{"compound": "Y4AlSb5", "space_group": "I4/m", "method": "DFT (PBEsol)", "mean density of states in a window of roughly ±0.2 eV centred on EF [states/eV per atom]": 0.327}
{"compound": "ordered In0.5Al0.25Ga0.25Se", "space_group": "P1", "system": "+1.6% biaxial strain parallel to (010)", "method": "PET-OMAD-S (machine-learned potential)", "atomic volume [Å³/atom]": 26.3}
{"compound": "Ta3TiC2Ge2", "space_group": "P3m1", "method": "DFT (PBEsol)", "mean density of states in a window of roughly ±0.2 eV centred on EF [states/eV per atom]": 0.441, "polycrystalline shear modulus in the Voigt-Reuss-Hill approximation [GPa]": 97.04, "Hill-averaged Young's modulus [GPa]": 251.8, "elastic constant C11 [GPa]": 287.5, "elastic constant C12 [GPa]": 148.6, "elastic constant C13 [GPa]": 173.5}
{"compound": "V2MoC2", "space_group": "Cmc21", "method": "DFT (PBEsol)", "mean density of states in a window of roughly ±0.2 eV centred on EF [states/eV per atom]": 0.568}
{"compound": "YCuPb", "space_group": "P63/mmc", "method": "LDA+U", "mean density of states in a window of roughly ±0.2 eV centred on EF [states/eV per atom]": 0.353}
{"compound": "BaSrRhSn", "space_group": "R3m", "method": "DFT (PBEsol)", "E_form [eV atom⁻¹]": -0.45}
{"compound": "C4H2N4S4", "space_group": "C2/c", "system": "under 3 GPa pressure", "measured": "C4H2N4S4 (C2/c) at ambient pressure: volume = 15.05 Å³/atom (291 K, diffraction)", "method": "rVV10", "atomic volume [Å³/atom]": 12.5}
{"compound": "Cu2SnTe3", "space_group": "Cm", "system": "Imm2 order", "measured": "Cu2SnTe3 (phase not stated): density = 6.23 g/cm³ (directly measured, not X-ray)", "method": "r2SCAN meta-GGA", "cell parameter a [Å]": 7.483, "unit-cell parameter b [Å]": 12.99, "lattice parameter c [Å]": 4.362, "theoretical density [g/cc]": 6.060, "average nearest-neighbor distance [Å]": 2.609}